Task: estimate the Boltzmann equation in r²SCAN+rVV10 result for Zn₂Sn₃Te₅ (space group R3m, No. 160) (temperature: 300).
Answer: mean lattice thermal conductivity at 300 K by the Boltzmann equation in r2SCAN 1.74 W/(m K), lattice thermal conductivity in its worst direction at 300 K by the Boltzmann equation in r2SCAN 0.90 W/(m K), ratio of the best direction's lattice thermal conductivity to the worst's at 300 K by the Boltzmann equation in r2SCAN 2.39, mean width of the phonons, as a share of their frequency, at 300 K by the Boltzmann equation in r2SCAN 1.74 % and share of the lattice thermal conductivity that is tunnelling between modes at 300 K by the Boltzmann equation in r2SCAN 8.58 %

Q: What does r²SCAN+rVV10, from the Fermi surface give for SbI₂ (space group Fd3̄m, No. 227)?
A: The mean plasma frequency is 1.89 eV.

Q: What does DFT-r2SCAN give for post-perovskite CaPtO₃ (temperature: 300)?
A: The lattice thermal conductivity along c at 300 K by the Boltzmann equation in r2SCAN is 21.91 W/(m K) and the ratio of the lattice thermal conductivity to the linear expansion at 300 K in r2SCAN is 3.60 MW/m.

Q: What does DFT-r2SCAN give for Ta₂CrCo₂₀B₆ (space group Fm3̄m, No. 225)?
A: The volume is 9.8 Å³/atom.

Q: What does DFT-HSE06 give for SrSn₂As₂ (space group R3̄m, No. 166)?
A: The computed band gap is 0.00 eV.

Task: estimate the DFT-HSE06 result for beryllium sulfide (space group Cmc2₁, No. 36).
Answer: volume 15.1 Å³/atom

Q: What does r²SCAN+U, at 300 K with vibrations give for vanadium monoxide (space group Pmmn, No. 59)?
A: The volume at 300 K with vibrations by r2SCAN+U is 10.14 Å³ per atom.
Experiment gives VO (Fm-3m) a volume of 8.57 Å³/atom (diffraction).

Task: estimate the DFT-r2SCAN result for PtZn₄ (space group P2₁3, No. 198).
Answer: volume 14.5 Å³/atom

Q: What does DFT-HSE06 give for Ca2Ge3O8 (space group R-3m)?
A: The volume is 11.7 Å³/atom.

Task: estimate the DFT-r2SCAN result for In3GaSe4 (space group P3m1).
Answer: bulk modulus 19 GPa

Q: What does DFT-r2SCAN give for the (01-11) surface of Sc4Hf2Tc3Al3 (space group P-3m1)?
A: The surface energy is 1.96 J/m2.

Task: estimate the DFT-r2SCAN result for ordered Sn₀.₅Si₃.₅N₅ (space group P2₁/m, No. 11).
Answer: computed band gap 1.61 eV

Task: estimate the r²SCAN+rVV10 result for Rb3Cd7TlIn3Sb13 (space group Cm).
Answer: energy above competing phases 10 meV/atom

Q: What does DFT-r2SCAN give for a (100) slab of Ta₃O₂ (space group P4/mmm, No. 123)?
A: The surface energy is 1.56 J/m2.

Task: estimate the DFT-r2SCAN result for SnWMo₂O₈ (space group Cm, No. 8).
Answer: density 7.61 g/cm³, energy above competing phases 22 meV/atom and cohesive energy 5.81 eV/atom

Q: What does DFT-HSE06 give for Ba₂CeTiO₆ (space group Fm3̄m, No. 225)?
A: The strongest infrared line in HSE06 is 153 cm⁻¹, the strength of the strongest infrared line in HSE06 is 7055 km/mol per formula unit, the strength per volume of all the infrared lines in HSE06 is 112.60 km/mol per Å³, the share of the strongest infrared line in the strength of all, in HSE06 is 43 % and the highest vibration at Γ, without the longitudinal shift, in HSE06 is 780 cm⁻¹.

Q: What does DFT-HSE06 give for LiAlW₂Si₃N₈ (space group Cm, No. 8)?
A: The computed band gap is 2.22 eV.

Q: What does DFT-r2SCAN give for Co₃Zn (space group Pm3̄m, No. 221)?
A: The density is 8.80 g/cm³, the energy above competing phases is 94 meV/atom, the cohesive energy is 3.85 eV/atom and the states at Fermi level is 0.93 per eV per atom.

Q: What does DFT-HSE06 give for CuZn2GaS4 (space group I-42m)?
A: The computed least direct gap is 2.62 eV and the computed band gap with spin-orbit coupling is 2.62 eV.

Q: What does DFT-r2SCAN give for La₇Pt₃ (space group P6₃mc, No. 186)?
A: The bulk modulus is 48 GPa.

Q: What does DFT-r2SCAN give for LiMgSn (space group F-43m)?
A: The least plasma energy over polarisations is 5.70 eV, the ratio of the second-greatest to the greatest of the three principal plasma energies is 1, the share of sunlight that a flat surface absorbs is 37 %, the transmittance of daylight through a film 10 nm thick is 79 %, the plasmonic quality −ε1/ε2 at 633 nm is 0.38 and the reflectance at 633 nm is 29 %.

Q: What does Boltzmann equation in PET-OMat, on a structure that the potential relaxed and DFT didn't give for lithium oxide (space group Fm3̄m, No. 225) (temperature: 300, grain: 20)?
A: The mean lattice thermal conductivity at 300 K by the Boltzmann equation in a learned potential is 19.89 W/(m K), the lattice thermal conductivity in its best direction at 300 K by the Boltzmann equation in a learned potential is 19.89 W/(m K), the lattice thermal conductivity in its worst direction at 300 K by the Boltzmann equation in a learned potential is 19.89 W/(m K), the ratio of the best direction's lattice thermal conductivity to the worst's at 300 K by the Boltzmann equation in a learned potential is 1.00, the mean lattice thermal conductivity with one isotope of each element at 300 K by the Boltzmann equation in a learned potential is 20.57 W/(m K) and the mean width of the phonons, as a share of their frequency, at 300 K by the Boltzmann equation in a learned potential is 2.20 %.

Task: estimate the DFT-PBEsol result for Li4GeC4 (space group P21/m).
Answer: energy of formation -0.13 eV/atom

Task: estimate the AMSET without the carriers' screening of phonons (r²SCAN's bands fitted to HSE06's, with spin-orbit coupling) result for ordered Mg₀.₂Cd₀.₈Te (space group I4̄m2, No. 119).
Answer: share of polar phonons in the pure crystal's scattering of holes at 600 K 95 %, ratio of the best axis's peak power factor with holes at 600 K by AMSET to the worst axis's at that doping 4.3, peak power factor with holes at 600 K by AMSET along the best axis 10.2 μW/(cm K²), conductivity with 10¹⁹ holes per cm³ at 600 K by AMSET 22 S/cm and mobility with 10¹⁹ holes per cm³ at 600 K by AMSET 14 cm²/(V s)

Task: estimate the DFT-r2SCAN result for the (110) surface of SrNiH3 (space group Cmcm).
Answer: ionization energy 1.67 eV

Q: What does DFT-r2SCAN give for SrFeCuAs2 (space group Cccm)?
A: The shear modulus is 29 GPa and the Young's modulus is 76 GPa.

Task: estimate the DFT-r2SCAN result for zirconium silicon sulfide (space group P4/nmm, No. 129).
Answer: phonon-limited resistivity at 300 K along the best direction in r2SCAN 13.64 μΩ cm, ratio of the highest to the lowest resistivity by direction in r2SCAN 7.48, phonon-limited resistivity at 77 K by Ziman's formula in r2SCAN 1.41 μΩ cm, rise of the phonon-limited resistivity with temperature at 300 K in r2SCAN 0.418 % per K, Drude lifetime of the electrons at 300 K in r2SCAN 40.0 fs and plasma energy in r2SCAN 2.52 eV
In the lab, ZrSiS (P4/nmm) shows a plasma energy of 3.17 eV (in the basal plane, 295 K, polarised reflectivity).

Q: What does r²SCAN+rVV10 give for a (110) slab of Cu₆Mn₁₃Ga₅Te₂₄ (space group C222, No. 21)?
A: The surface energy is 0.49 J/m2.

Q: What does DFT-HSE06 give for BaSrInSbO₆ (space group P2₁, No. 4)?
A: The energy of formation is -2.19 eV/atom.

Q: What does DFT-r2SCAN give for TlBaNbO₄ (space group P2₁2₁2₁, No. 19)?
A: The volume is 19.1 Å³/atom.

Task: estimate the phonons alone in r²SCAN, at 300 K result for Li₇Si₂ (space group P3̄m1, No. 164) (spin-orbit: if heavy).
Answer: phonon-limited resistivity at 300 K in r2SCAN, with any correction for spin-orbit coupling 23.22 μΩ cm and mean free path of electrons at 300 K in r2SCAN, with any correction for spin-orbit coupling 9.7 nm

Q: What does DFT (LDA) give for Sc₆Ti₂O₁₃ (space group Amm2, No. 38)?
A: The net moment is 0.00 μB/atom.